{"formula": "tellurobismuthite (Bi2Te3)", "xc": "rev-vdW-DF2", "calculated energy band gap [eV]": 0.28, "experiment": "band gap = 0.13 eV (tetradymite-type, 300 K)"}
{"formula": "SrZr(BO3)2", "sg": "R-3", "xc": "HSE06", "calculated energy band gap [eV]": 6.52}
{"formula": "tetragonal HfCuSiAs", "sg": "P4/nmm", "xc": "r²SCAN", "calculated energy band gap [eV]": 0.00}
{"formula": "cubic BaPd3S4", "sg": "Pm-3n", "xc": "HSE06", "calculated energy band gap [eV]": 0.00}
{"formula": "tetragonal DyS2", "sg": "P4/nmm", "xc": "r²SCAN", "remark": "4f levels left out", "calculated energy band gap [eV]": 0.00}
{"formula": "spinel Fe2GeO4", "xc": "r2SCAN+U", "calculated energy band gap [eV]": 1.65, "experiment": "optical gap = 2.3 eV (spinel, single crystal, approximate, optical absorption edge)"}
{"formula": "monoclinic Pd5Te2", "sg": "C2/m", "xc": "r²SCAN", "calculated energy band gap [eV]": 0.00}
{"formula": "GeSi7", "sg": "I213", "xc": "HSE06", "calculated energy band gap [eV]": 1.11}
{"formula": "orthorhombic KAlSb4", "sg": "Pnma", "xc": "HSE06", "calculated energy band gap [eV]": 0.73}
{"formula": "NaInTe2", "sg": "I4/mcm", "xc": "HSE06", "calculated energy band gap [eV]": 1.39}
{"formula": "1T-ZrTe2", "sg": "P-3m1", "xc": "r²SCAN", "calculated energy band gap [eV]": 0.00}
{"formula": "triclinic Na15Ba12WAs16", "sg": "P1", "xc": "HSE06", "calculated energy band gap [eV]": 0.47}
{"formula": "monoclinic RbAg2CuTe2", "sg": "C2/m", "xc": "r2SCAN+rVV10", "calculated energy band gap [eV]": 0.67}
{"formula": "defect chalcopyrite ZnGa2Se4", "xc": "G0W0 with spin-orbit coupling", "calculated energy band gap [eV]": 2.76, "experiment": "band gap = 2.2 eV (defect chalcopyrite, 298 K, approximate)"}
{"formula": "orthorhombic YPdCu", "sg": "Pmma", "xc": "r²SCAN", "calculated energy band gap [eV]": 0.00}
{"formula": "rhombohedral CdIn2SnO6", "sg": "R3", "xc": "HSE06", "calculated energy band gap [eV]": 2.56}
{"formula": "tetragonal Zn2GeSiP4", "sg": "I-4", "xc": "r2SCANh", "calculated energy band gap [eV]": 1.91}
{"formula": "monoclinic Mg3In2Cl8", "sg": "C2/m", "xc": "evGW0", "calculated energy band gap [eV]": 6.16}
{"formula": "GaAlO3", "sg": "R32", "xc": "TASK", "calculated energy band gap [eV]": 6.12, "experiment": "GaAlO3 (alloy, R-3c): band gap = 6.45 eV (film, XPS energy-loss onset)"}
{"formula": "orthorhombic KLi2FeO3", "sg": "Cmcm", "xc": "r2SCAN+U", "calculated energy band gap [eV]": 3.30}
{"formula": "tetragonal Zn3BeTe4", "sg": "I-42m", "xc": "G0W0 with spin-orbit coupling", "calculated energy band gap [eV]": 2.83}
{"formula": "Mn2GeSe4", "sg": "Pnma", "xc": "HSE06", "calculated energy band gap [eV]": 1.32}
{"formula": "rhombohedral BiAlO3", "sg": "R3c", "xc": "HSE06", "calculated energy band gap [eV]": 4.07}
{"formula": "orthorhombic LiScSiO4", "sg": "Pnma", "xc": "r2SCAN+rVV10", "calculated energy band gap [eV]": 5.29}